We ran GGA-PBEsol on Pt$_2$Al intermetallic (Pnma, no. 62) and found that its formation enthalpy is -0.86 eV/atom. Experiment gives Pt2Al (Pmma) a formation enthalpy of -0.9121 eV/atom (quoted from the de Boer 1988 and Pretorius 1991 compilations).